Simulation summary

AgInS2 [P3m1] by DFT (PBEsol) → unit-cell edge length a 4.089 Å, length of lattice vector c 6.661 Å
Li3NbS4 [P-43m], As substituting for S, 12.5% As by DFT (r2SCAN) → unit-cell edge length a 6.076 Å, ⟨d⟩ from the doped site to its 4 NNs 2.702 Å
tantalum niobium oxide (TaNbO5) [P2/m] by DFT (PBEsol) → unit-cell edge length a 5.682 Å, length of lattice vector b 3.559 Å, length of lattice vector c 12.04 Å
yttrium scandium nitride (YSc2N3) [Pmmm], oxygen at the nitrogen position (site 2 of 4), 1 out of 12 by DFT (PBEsol) → unit-cell edge length a 3.253 Å, length of lattice vector b 4.597 Å, length of lattice vector c 9.790 Å, ⟨d⟩ from the doped site to its 6 NNs 2.357 Å, volume change per atom -0.338 %
Hf2TiSnO8 [P2], As substituting for O (site 4 of 4), 1 in 32 by DFT (PBE) → unit-cell edge length a 5.559 Å, length of lattice vector b 5.578 Å, length of lattice vector c 6.149 Å, ⟨d⟩ from the doped site to its 3 NNs 2.602 Å, volume change per atom 1.942 %
tin silicide (SnSi13) [R3], boron at the silicon position (site 4 of 5), 1 out of 26 by DFT (r2SCAN) → unit-cell edge length a 10.20 Å, length of lattice vector c 9.485 Å, ⟨d⟩ from the doped site to its 4 NNs 2.122 Å, volume change per atom -3.059 %
Ga4 S3 Se1 [P3m1], -2.4% biaxial strain in the (0001) plane by PBE+D3(BJ) → unit-cell edge length a 3.546 Å, length of lattice vector c 15.83 Å
Y6InAlN8 [C2/m], C substituting for N (site 3 of 4), 12.5% C by DFT (PBEsol) → unit-cell edge length a 21.71 Å, length of lattice vector b 3.386 Å, length of lattice vector c 5.907 Å, ⟨d⟩ from the doped site to its 6 NNs 2.364 Å, volume change per atom 1.212 %
thortveitite-type Mg2As2O7 by DFT (PBE) → unit-cell edge length a 6.641 Å, length of lattice vector b 8.685 Å, length of lattice vector c 4.845 Å, theoretical density 3.792 g/cm^3, average distance from each atom to its closest neighbor 1.780 Å, conventional unit-cell parameter β 103.4 °; vs experimental value: a = 6.567, b = 8.524, c = 4.739 Å (X-ray diffraction, on the paper's own axes), density = 4.004 g/cm³ (thortveitite type, X-ray density)
yttrium scandium aluminum nitride (YSc2AlN4) [P2/m] by DFT (PBE) → unit-cell edge length a 5.562 Å, length of lattice vector b 3.207 Å, length of lattice vector c 5.602 Å
Hf4CN2 [I-4m2] by DFT (PBEsol) → unit-cell edge length a 4.519 Å, length of lattice vector c 9.117 Å
ZnPtAs2 [R3m] by DFT (PBE) → unit-cell edge length a 4.084 Å, length of lattice vector c 18.80 Å, theoretical density 7.527 g/cm^3, average distance from each atom to its closest neighbor 2.427 Å, minimum distance between any two atoms 2.414 Å
CsGaS2-mC16 by DFT (PBE) → unit-cell edge length a 7.732 Å, length of lattice vector b 12.39 Å, length of lattice vector c 6.007 Å, theoretical density 3.342 g/cm^3, average distance from each atom to its closest neighbor 2.675 Å, conventional unit-cell parameter β 112.9 °; vs experimental value: a = 10.622, b = 10.616, c = 16.17 Å (powder, X-ray diffraction, on the paper's own axes)
Ge2 N2 O1 [Cmc21] by DFT (PBEsol) → unit-cell edge length a 9.375 Å, length of lattice vector b 5.795 Å, length of lattice vector c 5.143 Å, theoretical density 4.499 g/cm^3, average distance from each atom to its closest neighbor 1.804 Å, minimum distance between any two atoms 1.782 Å; vs experimental value: a = 9.312, b = 5.755, c = 5.105 Å (time-of-flight neutron diffraction, on the paper's own axes)
As1 Ni1 Se1 [P213], germanium at the arsenic position, 1 out of 8 by DFT (PBE) → unit-cell edge length a 5.876 Å, ⟨d⟩ from the doped site to its 4 NNs 2.464 Å, volume change per atom -0.186 %
α-Si3N4, carbon at the nitrogen position (site 2 of 4), 1 out of 16 by DFT (PBE) → unit-cell edge length a 7.923 Å, length of lattice vector c 5.615 Å, ⟨d⟩ from the doped site to its 3 NNs 1.825 Å, volume change per atom 1.144 %